According to LDA, scheelite-type europium(II) tungstate has a volume of 13.0 Å^3/atom.
At the r²SCANh level, LiMgVO4 [Cmcm] (remark: of the electrons alone, at long wavelengths) shows an index of refraction (n) of 1.82 and an optical anisotropy Δn of 0.0252.
At the G0W0 from PBE level, rock-salt CaSe [Fm-3m] (on the r2SCAN+rVV10 structure) shows a calculated electronic band gap of 3.80 eV. Experiment gives it a band gap of 3.85 eV (NaCl type, single crystal, 2 K, indirect, X conduction band to Γ valence band).
At the HSE06+D3 level, Rb4Ge(P2S6)2 [C2/c] shows a calculated minimum direct band gap of 3.18 eV.
According to HSEsol, zero-dimensional perovskite Cs4PbBr6 [R-3c] has a unit-cell parameter a of 13.635 Å and a c-axis lattice parameter of 17.169 Å. Measurements on it find a = 13.73, c = 17.32 Å (diffraction).
At the r²SCAN0 level, Ba3ZnSb2O9 [P63/mmc] shows a high-frequency dielectric constant of 3.58.
According to revPBE+D3, zinc arsenide [P42/nmc] has a volume of 19.6 Å^3/atom. As measured, it has a volume of 20.33 Å³/atom (diffraction).
According to optB88-vdW, siderite (FeCO3) [R-3c] has a Fe spin moment of 3.35 Bohr magnetons. Experiment gives it an ordered moment of 5 μB (calcite type, for Fe, neutron diffraction).
According to r2SCAN, post-perovskite CaPtO3 has a second-order elastic constant C66 of 92.8 GPa.
According to vdW-DF2, sanmartinite (zinc tungstate) has a longitudinal elastic wave velocity of 4.85 km s⁻¹, a speed of sound (shear) of 2.26 km s⁻¹ and a TD of 324 K.
At the r²SCAN+D4 level, NiB [Cmcm] shows a unit-cell parameter a of 2.903 Å, a lattice parameter b of 7.289 Å and a c-axis lattice parameter of 2.955 Å. When it is measured, a = 2.925, b = 7.396, c = 2.966 Å (diffraction, on the paper's own axes).
According to r²SCAN+D3, strontium tetraborate [Pmn21] has a formation energy per atom of -2.86 eV per atom. Measurements on it find a formation enthalpy of -3332.6 kJ/mol (orthorhombic, 298 K).
According to G0W0 from r²SCAN, TlBiS2 [R-3m] (on the r2SCAN+rVV10 structure) has a calculated minimum direct band gap of 0.93 eV. In experiments on it, the band gap is 0.4 eV.
At the r²SCAN+D3 level, Cd2Re2O7 [Fd-3m] shows a volume of 12.1 Å^3/atom. When Cd2Re2O7 (Fd-3m) is measured, the volume is 12.13 Å³/atom (diffraction).
According to revTPSS, NbRh3 [Pm-3m] has a unit-cell parameter a of 3.851 Å. Experiment gives it a = 3.857 Å (diffraction).
According to BEEF-vdW, K3YF6 [P21/c] has a calculated electronic band gap of 6.43 eV.
At the rev-vdW-DF2 level, frankdicksonite (barium fluoride) shows a frequency of the q = 0 transverse optical mode of 181 cm-1. In the lab, BaF2 (Fm-3m) shows a zone-centre TO phonon of 184 cm⁻¹ (infrared absorption).
At the r²SCAN+D3 level, chromium tetraphosphide [C2/c] shows a unit-cell parameter a of 5.163 Å, a lattice parameter b of 10.767 Å, a c-axis lattice parameter of 5.841 Å and a lattice parameter β of 110.94 °. In the lab, it shows a = 5.192, b = 10.761, c = 5.77 Å (powder X-ray diffraction, on the paper's own axes).
At the r²SCAN+D4 level, hcp Zn [P63/mmc] (remark: without LO-TO splitting) shows a highest Γ-point phonon frequency of 161 cm-1. When it is measured, the highest zone-centre phonon is 4.57 THz (hcp, 80 K, Γ3+ mode).
At the PBEsol level, MnGeP2 [I-42d] shows a volume of 19.3 Å^3/atom.
At the LDA level, C14 HfMn2 [P63/mmc] shows a unit-cell parameter a of 4.777 Å and a c-axis lattice parameter of 7.959 Å. In experiments on HfMn2 (P63/mmc), a = 5.007, c = 8.237 Å (MgZn2 type (C14)).
According to optB88-vdW, pyrochlore neodymium zirconate has a formation energy per atom of -3.75 eV per atom. In the lab, it shows a formation enthalpy of -967.24 kcal/mol (298 K).
According to optB88-vdW, kieserite-type FeSO4·H2O has a volume of 10.2 Å^3/atom. When it is measured, the volume is 10.10 Å³/atom (113 K, diffraction).
At the r²SCAN-L level, rocksalt calcium sulfide [Fm-3m] shows a calculated minimum direct band gap of 3.45 eV. Experiment gives it a smallest direct gap of 5.34 eV (NaCl structure, 2 K, at X).
At the r²SCANh level, BaMnO3 [P63mc] (on the r2SCAN+U structure) shows a calculated electronic band gap of 3.61 eV.
According to LDA, lead hafnate [Pbam] has a bulk modulus B0 of 147 GPa. In experiments on PbHfO3 (Pbam), the bulk modulus is 142 GPa (orthorhombic perovskite).
According to r²SCAN+rVV10 with independent particles and G0W0's gap, at long wavelengths, indium(I) bromide [Cmcm] (after r2SCAN+rVV10 structural relaxation) has an index of refraction (n) of 2.58 and an optical anisotropy Δn of 0.265.
At the PBE+D3 level, rocksalt neodymium nitride shows a formation energy per atom of -1.45 eV per atom. When it is measured, the formation enthalpy is -73 kcal/mol (NaCl type).
According to r²SCAN0, BaFe2Se3 [Pnma] has a formation energy per atom of -1.34 eV per atom.
At the revPBE+D3 level, hexaindium heptasulfide [P21/m] shows a volume of 22.4 Å^3/atom. Experimentally, it has a volume of 22.86 Å³/atom (diffraction).
According to RPBE, rocksalt strontium oxide [Fm-3m] has a highest phonon frequency as q → 0 including the nonanalytic term of 433 cm-1 and a longitudinal-optical (LO) phonon frequency at the Brillouin zone center of 433 cm-1. Experimentally, it has a zone-centre LO phonon of 487 cm⁻¹ (cubic).
According to r²SCAN+D4, B2 RuGa has a volume of 13.4 Å^3/atom. When RuGa (Pm-3m) is measured, the volume is 13.64 Å³/atom (diffraction).